Computed values

crystal, space group, case, method, remark, result, lab value
indium monotelluride (InTe), -, "2D form, bilayer, one layer rotated by 180°, Te directly above Te", HSE03, -, calculated band gap 1.70 eV, -
SbGaSe2S, -, "2D form, bilayer, parallel stacking, Se over S", HSEsol, doubtful, ionization potential 5.59 eV, -
Ag2CoSn, Pm, -, DFT (LDA), -, net moment 0.31 μB per atom, -
cobalt (Co), Fm-3m, -, DFT-PBE, -, density of states within about 0.4 eV of the Fermi level 1.141 states/eV per atom; spin polarisation near the Fermi level -69.38 %; largest spin moment on one atom 1.680 μB, "Co (cubic close-packed (fcc), nanocrystalline, Fm-3m): ordered moment = 1.8 μB (film, 21.6 nm, for Co, 300 K, SQUID magnetometry)"
ordered Cd0.5Zn0.5S0.75Te0.25, Pmm2, -, PET-MAD-S 1.6+D3(BJ) (machine-learned potential), -, energy of formation -0.81 eV per atom, -
chalcopyrite-type zinc tin antimonide, -, -, PET-MAD-S 1.6 (machine-learned potential), -, volume 31.4 Å³ per atom, -
BiSbSTe2, -, "sheet, two layers, turned 180°, Te over Te", r2SCAN+D4, -, calculated band gap 0.88 eV, -
Al2Ga2P2AsSb, P-4, 2 + 2 superlattice, DFT-PBEsol, -, density 4.112 g/cm³; mean distance to the nearest neighbour 2.413 Å; lattice constant a 5.683 Å; lattice constant c 11.30 Å; mean distance from Ga to its 4 nearest neighbours 2.456 Å; mean distance from Al to its 4 nearest neighbours 2.464 Å, -
titanium diselenide (TiSe2), -, "2D form, parallel-stacked bilayer with Se directly above non-interfacial Se", DFT (LDA), -, work function 5.62 eV, -
ordered BaZr0.5Ti0.5O3, P4/mmm, superlattice with 1/1 periodicity, PBEsol+SOC, doubtful, hole mass (harmonic mean over directions) 1.266 m_e, -
InGaAl4P2As4, Pmm2, superlattice with 2/2 periodicity, DFT-PBE, -, mean electron mass 0.11 electron masses, -
CsCl-type CrFe, -, superlattice with 1/1 periodicity, SevenNet-0 (machine-learned potential), -, energy of formation 0.01 eV per atom, -
Zn2GeSe2S2, Fmm2, 1 + 1 superlattice, PET-MAD-S 1.6+D3(BJ) (machine-learned potential), -, energy of formation -0.71 eV per atom, -
CoPdNi2Ge2Si2, Pm, superlattice with 2/2 periodicity, vdW-DF-C09, doubtful: it includes the strain energy of another functional's geometry, energy of formation -0.42 eV per atom, -
SrBaHfSnO6, P4/mmm, superlattice with 2/2 periodicity, DFT (LDA), -, energy of formation -3.21 eV per atom, -
Bi2Te2S, -, "2D form, 2L, parallel orientation, Te eclipsing Te", r2SCAN+D3(BJ), -, lattice constant a 4.240 Å; mean distance to the nearest neighbour 3.015 Å; height between the outermost atoms 18.10 Å; spacing of the two layers' centres 11.05 Å, -
fcc lead, -, -, SCAN, doubtful, density of states within about 0.4 eV of the Fermi level 0.489 states/eV per atom, -
Ga2ScAlAs4, Pc, superlattice with 2/2 periodicity, DFT-PBE, -, density 4.215 g/cm³; mean distance to the nearest neighbour 2.507 Å; lattice constant a 7.194 Å; lattice constant b 8.327 Å; lattice constant c 7.129 Å; β of the conventional cell 109.5 °, -
ordered Si0.5Ge0.5C3, P-4m2, superlattice with 1/1 periodicity, DFT-PBEsol, -, energy of formation 0.62 eV per atom, -
GaSbSe3, Cc, -, RPBE, -, hole mass (harmonic mean over directions) 1.226 m_e, -
ordered InP0.5Sb0.25As0.25, P-4m2, superlattice with 1/1 periodicity, DFT-PBE, -, density 5.035 g/cm³; mean distance to the nearest neighbour 2.650 Å; lattice constant a 4.374 Å; lattice constant c 12.38 Å; mean distance from Sb to its 4 nearest neighbours 2.810 Å; mean distance from As to its 4 nearest neighbours 2.675 Å, -
A15 Mo3Pt, Pm-3n, -, SCAN, doubtful: it includes the strain energy of another functional's geometry, energy of formation -0.16 eV per atom, -
ordered Ta0.5Nb1.5CN, Pmm2, superlattice with 1/1 periodicity, DFT-PBE, -, density of states within about 0.4 eV of the Fermi level 0.423 states/eV per atom, -
ZrHfTiPdSi4, Pm, 2 + 2 superlattice, PET-OMat-S (machine-learned potential), -, volume 16.3 Å³ per atom, -